Calculated properties

* IrNiGe2 (No. 31), under biaxial strain of -0.5% in the (001) plane: DFT-PBE distance from Ir to its farthest first-shell neighbor 3.063 angstrom, lattice strain Δd/d_0 of the (001) planes 0.597 %
* 18H-silicon carbide (No. 156), under biaxial strain of +2% in the (11-20) plane: Tersoff (force field) atomic volume 10.4 A^3/atom [experimental value: unstrained SiC (R3m): volume 10.33 Å³/atom (diffraction)]
* W2Re2SeTe7 (No. 156): rev-vdW-DF2 density ρ 9.553 g/cm³, avg. NN distance r_NN 2.692 angstrom, unit-cell edge length a 3.541 angstrom, c-axis lattice parameter 27.41 angstrom, average of the 6 shortest interatomic distances from the Re site 2.698 angstrom
* ZrTi2VSi4 (No. 47), strained +3% in shear between [100] and [010]: DFT-PBE density of states within about 0.2 eV of the Fermi energy 0.565 states/eV per atom
* V3Sb2Se3 (No. 189): DFT-PBEsol density ρ 6.763 g/cm³, avg. NN distance r_NN 2.553 angstrom, unit-cell edge length a 7.163 angstrom, c-axis lattice parameter 3.500 angstrom, average of the 6 shortest interatomic distances from the Sb site 2.823 angstrom
* Al2TaNbO8 (No. 8): DFT-PBE atomic volume 12.1 A^3/atom
* B3 aluminum antimonide, uniaxial strain ε = -3% along [111]: HSE06@PBE computed minimum vertical band gap 1.830 eV [experimental value: unstrained AlSb (F-43m): smallest direct gap 2.22 eV]
* In2Ga3AlN6 (No. 8), under biaxial strain of +1.2% in the (100) plane: DFT-PBE unit-cell edge length a 12.20 angstrom, unit-cell parameter b 3.349 angstrom, c-axis lattice parameter 7.960 angstrom, density ρ 5.824 g/cm³, avg. NN distance r_NN 1.987 angstrom, minimum distance from N to its nearest neighbors 1.938 angstrom
* LiNiOS (No. 156): DFT-r2SCAN density of states within about 0.2 eV of the Fermi energy 0.529 states/eV per atom, mean Fermi speed 3.029 10⁵ m/s
* Ba2TiTaO6 (No. 123): DFT-PBE formation energy per atom -3.02 eV per atom
* PtFeCo3Ni3 (No. 99): PET-OMat-S (machine-learned potential) single-crystal elastic constant C44 114.8 GPa, Poisson's ratio ν_H in the Hill approximation 0.303, longitudinal sound speed in the polycrystalline material 5.263 km/s, polycrystalline shear wave velocity 2.797 km/s, Θ_D (elastic) 411.1 K
* Ge3C (No. 115): GFN1-xTB (tight binding) minimum optical phonon frequency ω_min at the Γ point (imaginary modes negative) 46.53 cm^-1
* WSeTe, sheet: r2SCAN+D3(BJ) (remark: doubtful) ionization energy 5.49 eV
* hexagonal LiZnSb (P63mc): DFT-PBEsol atomic volume 19.8 A^3/atom
* Pb2SnTiO6 (No. 38), under biaxial strain of +0.5% in the (001) plane: PET-OMAD-S (machine-learned potential) atomic volume 13.1 A^3/atom
* ordered Mg0.4Zn0.6O (No. 160), at p = 4 GPa: mBJ harmonic mean of the directional hole effective masses 1.418 mₑ
* AlB2-type ZrB2 (P6/mmm), +1.2% uniaxial strain along [11-20]: DFT-PBE minimum optical phonon frequency ω_min at the Γ point (imaginary modes negative) 440.8 cm^-1
* LuSiGeNbO8 (I-4m2): DFT-PBEsol formation energy per atom -2.72 eV per atom
* zirconium mononitride (ZrN) (No. 194), under biaxial strain of -1.5% in the (0001) plane, other dimensions fixed: DFT (LDA) (remark: doubtful) mean Fermi speed 4.743 10⁵ m/s
* Li2MnN2 (P-3m1): DFT-PBEsol unit-cell edge length a 2.981 angstrom, c-axis lattice parameter 5.329 angstrom, density ρ 3.921 g/cm³, avg. NN distance r_NN 1.934 angstrom
* Cd2PI (R3m): DFT (LDA) atomic volume 29.5 A^3/atom
* 1T-tantalum(IV) sulfide (No. 164): DFT (LDA) density of states within about 0.2 eV of the Fermi energy 0.471 states/eV per atom, mean Fermi speed 5.550 10⁵ m/s
* LaAu2Si2 (No. 139): DFT-PBEsol atomic volume 19.2 A^3/atom [experimental value: volume 19.15 Å³/atom (diffraction)]
* B2 YCu: WC (remark: without LO-TO splitting) highest phonon wavenumber at q = 0 (without LO–TO splitting) 146 cm^-1